MACE-MPA-0+D3(BJ) (machine-learned potential) run on BaSrCaSnO (Pmmm, orthorhombic), superlattice with 1/1 periodicity finished: bulk modulus K = 48 GPa
PET-MAD-S 1.6 (machine-learned potential) run on C15 TaV₂ (Fd3̄m, cubic) finished: longitudinal sound speed in the polycrystalline material = 5.127 km s⁻¹, v_t (polycrystal) = 2.736 km s⁻¹, Debye temperature derived from elastic moduli = 369.7 K [measured: Debye temperature = 295 K (polycrystal, from elastic constants, resonant ultrasound spectroscopy)]
HISS run on hcp aluminium (P6₃/mmc, hexagonal) finished: elastic stiffness constant C33 = 127.2 GPa, elastic stiffness constant C44 = 14.75 GPa, Poisson's ratio (Voigt–Reuss–Hill average) = 0.376, longitudinal sound speed in the polycrystalline material = 6.419 km s⁻¹, v_t (polycrystal) = 2.867 km s⁻¹, Debye temperature derived from elastic moduli = 380.6 K [measured: Al (Fm-3m): Poisson's ratio = 0.35 (refined aluminium), longitudinal speed of sound = 6300 m/s (293 K), transverse speed of sound = 3.08 km/s (polycrystal, 293 K); Al (phase not stated): Debye temperature = 428 K (low temperature limit)]
r2SCAN run on CuScS₂ (I4̄2d, tetragonal) finished: formation energy from the elements = -1.35 eV per atom
r2SCAN run on TaIr5 (C2/m) finished: cell volume per atom = 14.7 Å³ per atom
r2SCAN+rVV10 run on stannous selenide (P2₁/m, monoclinic) finished: Se–neighbour distance averaged over the 5 closest atoms = 2.995 Å
r2SCAN run on YZrCoNiAl (Pmm2, orthorhombic), superlattice with 2/2 periodicity finished: electronic DOS in a window of about ±0.4 eV centered on the Fermi energy = 0.893 states/eV per atom
HSE06 run on Pb2Bi2S5, sheet, two layers, turned 180°, S over a deeper S (remark: doubtful: the run may have ended in a false, metastable or unconverged electronic or spin state) finished: electron affinity = 5.20 eV
TM run on Mg₄Ta₂Pd₃Pt₃ (Pmma, orthorhombic), superlattice with 2/2 periodicity (remark: doubtful: it includes the strain energy of another functional's geometry) finished: formation energy from the elements = -0.60 eV per atom
LDA run on MgCo₂In (P4/mmm, tetragonal) (remark: doubtful: it includes the strain energy of another functional's geometry) finished: formation energy from the elements = 0.06 eV per atom
vdW-DF run on Ba₄Cu₃Ag₃ (P2₁/m, monoclinic), superlattice with 2/2 periodicity finished: electronic DOS in a window of about ±0.4 eV centered on the Fermi energy = 0.527 states/eV per atom
r2SCAN run on Al₂Ga₂N₂PAs (Cm, monoclinic), superlattice with 2/2 periodicity finished: Ga–neighbour distance averaged over the 2 closest atoms = 2.072 Å, Al–neighbour distance averaged over the 2 closest atoms = 1.978 Å